First-principles data

Q: What does PBE+D3(BJ) give for PbMg7Se6Te2 (Amm2, no. 38) ([001] axis strained uniaxially by -2.4%)?
A: The average volume per atom is 30 Å^3/atom.

Q: What does TPSS give for gallium antimonide ([111] axis strained uniaxially by +3%)?
A: The average volume per atom is 30 Å^3/atom.

Task: estimate the GGA-PBE result for GeSi9 (I-4).
Answer: εs 13

Task: estimate the MACE-MPA-0 (machine-learned potential) result for WMo2AlN4 (Cm) (+2.25% biaxial strain in the (001) plane).
Answer: strain energy 7.927 meV/atom and direction-averaged in-plane stress σip (positive for tension) 4.814 GPa

Q: What does GGA-PBE give for MnCoP (P-62m, no. 189) ([1-100] axis strained uniaxially by +1.5%)?
A: The calculated VBM–CBM gap is 0.0 eV.

Task: estimate the MS2 result for CoRh (P-6m2, no. 187) (+3% equibiaxial strain in (0001), other strain components zero).
Answer: magnetic moment 1.3 μB/atom

Task: estimate the r²SCAN result for TaGaCaSrO6 (I-4, no. 82) (+3.6% isotropic strain within the (001) plane).
Answer: strain perpendicular to the (001) plane -2.547 %

Q: What does GGA-PBE give for fluorite-type tin dioxide (remark: without LO-TO splitting)?
A: The highest Γ-point phonon frequency is 493 1/cm.
In the lab, SnO2 (rutile, P42/mnm) shows a highest zone-centre phonon of 779.2 cm⁻¹ (powder, Raman).

Q: What does r²SCAN give for KSbS2 (C2/c) (+2.25% shear strain between [001] and [010])?
A: The directionally averaged hole effective mass (harmonic mean) is 0.900 m_0, the strain energy is 0.259 meV/atom and the τ_shear is 0.125 GPa.

Q: What does GGA-PBEsol give for BaCaTiSnO6 (I-4) (on the lattice of SrCaTiSnO6)?
A: The calculated VBM–CBM gap is 2.9 eV.

Q: What does HSE06@PBE give for Ge3N4 (I-43d)?
A: The calculated VBM–CBM gap is 3.2 eV.

Q: What does HSE give for a sheet of Bi2Te2S?
A: The electron affinity χ is 4.5 eV.

Q: What does PET-OMAD-S (machine-learned potential) give for Li2ClF (P4/mmm, no. 123) ([100] axis strained uniaxially by -1.5%) (remark: without LO-TO splitting)?
A: The highest Γ-point phonon frequency is 495 1/cm.

Q: What does PET-OMat-S (machine-learned potential) give for copper chromium disulfide (R3m, no. 160) (+2% isotropic strain within the (0001) plane)?
A: The average volume per atom is 17 Å^3/atom.
In the lab, unstrained CuCrS2 (R3m) shows a volume of 16.20 Å³/atom (4 K, diffraction).

Task: estimate the PBE+D3(BJ) result for ReMoS4 (Pmma) (at 2 GPa).
Answer: lattice parameter a 11.83 Å, lattice constant b 3.091 Å, c-axis length 5.400 Å, ρ 6.904 g/cm^3, average distance from each atom to its closest neighbor 2.382 Å and average distance from the Re site to its 6 nearest neighbors 2.387 Å

Task: estimate the GGA-PBEsol result for YGaAl2N4 (C2/m) (-1% uniaxial strain along [100]).
Answer: directionally averaged hole effective mass (harmonic mean) 0.436 m_0, strain energy 1.336 meV/atom and uniaxial stress (tension positive) -4.087 GPa

Q: What does revPBE+D3(BJ) give for a sheet of BiSb5Se3Te6 (uniaxial Δa/a0 = -1.5%, with a the shortest lattice vector)?
A: The ionization potential is 4.9 eV.

Task: estimate the PET-OMat-S (machine-learned potential) result for Cd2SSe (P-4m2).
Answer: lowest zone-centre optic mode frequency (negative when imaginary) 48.63 1/cm

Task: estimate the GGA-PBE result for GaCuAsCl (Cc, no. 9) ([010] axis strained uniaxially by -1.5%).
Answer: average volume per atom 24 Å^3/atom

Task: estimate the rigid-ion Morse (force field) result for scandium aluminate perovskite (Pnma, no. 62) (+1.5% equibiaxial strain in (010), other strain components zero).
Answer: strain energy 7.656 meV/atom and direction-averaged in-plane stress σip (positive for tension) 8.275 GPa

Q: What does r²SCAN give for Sn4Cu (Ccce, no. 68) (+3% equibiaxial strain in (010), other strain components zero)?
A: The direction-averaged in-plane stress σip (positive for tension) is 3.732 GPa.

Q: What does GFN1-xTB (tight binding) give for α-silicon nitride (P31c, no. 159) ([0001] axis strained uniaxially by +1.6%)?
A: The electron band mass is 0.96 m_0.
When Si3N4 (amorphous) is measured, the electron mass is 0.5 m_e (film, approximate value).

Task: estimate the PBE+D3(BJ) result for NbW3S8 (P-6m2) (-3% biaxial strain in the (0001) plane).
Answer: strain perpendicular to the (0001) plane 0.935 %

Q: What does r²SCAN give for D022 vanadium trialuminide?
A: The density of states within about 0.2 eV of the Fermi energy is 0.156 states/eV per atom and the average Fermi velocity is 2.241 10⁵ m/s.

Q: What does HSE06+D4 give for Ga3In2N5 (R3m, no. 160)?
A: The calculated smallest direct gap is 1.249 eV.
Measurements on Ga3In2N5 (alloy, P63mc) find a band gap of 2.05 eV (film, optical transmission).

Q: What does GGA-PBEsol give for WNb (I4_1/amd, no. 141)?
A: The density of states within about 0.4 eV of the Fermi energy is 0.693 states/eV per atom.

Task: estimate the GGA-PBEsol result for IrVSi2 (Pmc2_1, no. 26) (-2% isotropic strain within the (001) plane).
Answer: average volume per atom 13 Å^3/atom

Q: What does PET-OMat-S (machine-learned potential) give for LiCuB2Si2 (P-3m1)?
A: The average volume per atom is 13 Å^3/atom.

Task: estimate the GGA-PBE result for ScYN2 (P4/mmm, no. 123) (remark: doubtful: the gap is so narrow that the bands may be crossed or inverted).
Answer: calculated VBM–CBM gap 0.1 eV

Q: What does SevenNet-l3i5 (machine-learned potential) give for scandium nitride (P6_3mc, no. 186) (lattice fixed to that of InN)?
A: The B0 is 95 GPa.
Measurements on ScN (Fm-3m) find a bulk modulus of 221 GPa (powder, synchrotron XRD in a diamond anvil cell to 53.9 GPa).

Q: What does GGA-PBE give for fluorite-type silica (Fm-3m, no. 225)?
A: The energy difference ΔE relative to the anatase polymorph is 1038 meV/atom.

Q: What does r²SCAN give for Pb2SiC (R3m, no. 160) (remark: doubtful: it includes the strain energy of another functional's geometry)?
A: The heat of formation is 0.8 eV atom⁻¹.